Computed values

| compound | space group | method | volume [Å³ per atom] | measured |
|---|---|---|---|---|
| BaOsPF | P4/nmm, No. 129 | r2SCAN | 19.6 | - |
| IrBeSi | P4/nmm, No. 129 | r2SCAN | 12.2 | - |
| TlBa2NbO6 | Fm-3m | r2SCAN | 15.0 | - |
| Li7MgB7 | P-6m2 | r2SCAN | 10.3 | - |
| Ti2Mo | P-3m1 | r2SCAN | 16.3 | - |
| Sr3Au2O6 | P1 | r2SCAN | 16.7 | - |
| TaBeB | Pmmm, No. 47 | r2SCAN | 9.9 | - |
| inverse perovskite LiSrH₃ | - | r2SCAN | 10.9 | - |
| CaHgO₂ | R-3m, No. 166 | r²SCANh | 17.2 | - |
| LiLa₂SbO₆ | C2/m, No. 12 | r2SCAN | 12.7 | LiLa2SbO6 (P21/c): volume 12.81 Å³/atom (diffraction) |
| KPtB | P-6m2, No. 187 | r2SCAN | 19.8 | - |
| NaAs₃F₁₀ | P6₃, No. 173 | r2SCAN | 15.5 | - |
| BaTl₂ | P6₃/mmc, No. 194 | r2SCAN | 34.6 | - |
| BaCd₃O₄ | I-42m, No. 121 | r²SCAN+rVV10 | 16.1 | - |
| BaIrB | Cmce | r2SCAN | 21.9 | - |
| SbAsBr₆ | P31c, No. 159 | r²SCAN+D3 | 35.2 | - |
| Ni₃Ga₃Si₄ | Im-3m, No. 229 | r2SCAN | 13.5 | - |
| K₃NaMo₂O₈ | P-3m1, No. 164 | HSE06 | 17.6 | K3NaMo2O8 (C2/c): volume 17.14 Å³/atom (290 K, diffraction) |
| NaCa₂N | Cmcm, No. 63 | r2SCAN | 27.1 | - |
| Ir₂Ga₃ | P-3m1, No. 164 | r²SCAN+rVV10 | 15.6 | - |
| Cu₂Al₂Si₃P₇ | Imm2, No. 44 | r2SCAN | 18.5 | - |
| GeNb2O6 | Cc | r2SCAN | 12.7 | - |
| Bi₂HgS₄ | Fd-3m, No. 227 | r2SCAN | 27.2 | Bi2HgS4 (C2/m): volume 25.32 Å³/atom (diffraction) |
| LiGaSi₂N₄ | I-4, No. 82 | r²SCAN+rVV10 | 9.8 | - |